{"compound": "rock salt LaTe", "method": "PBE", "cell volume per atom [A^3/atom]": 34, "experiment": "volume 33.32 Å³/atom (diffraction)"}
{"compound": "AlZnLiF6", "space_group": "P-31c, trigonal", "method": "PBE", "cell volume per atom [A^3/atom]": 11}
{"compound": "ordered Fe3Ge0.5Si0.5", "space_group": "P4/mmm, tetragonal", "system": "biaxial ε_∥ = +2%, (001) plane", "method": "SevenNet-0 (machine-learned potential)", "cell volume per atom [A^3/atom]": 12}
{"compound": "ordered Ge0.5Si0.5C", "space_group": "R3m, rhombohedral", "system": "under 4 GPa pressure", "method": "GFN1-xTB (tight binding)", "cell volume per atom [A^3/atom]": 12}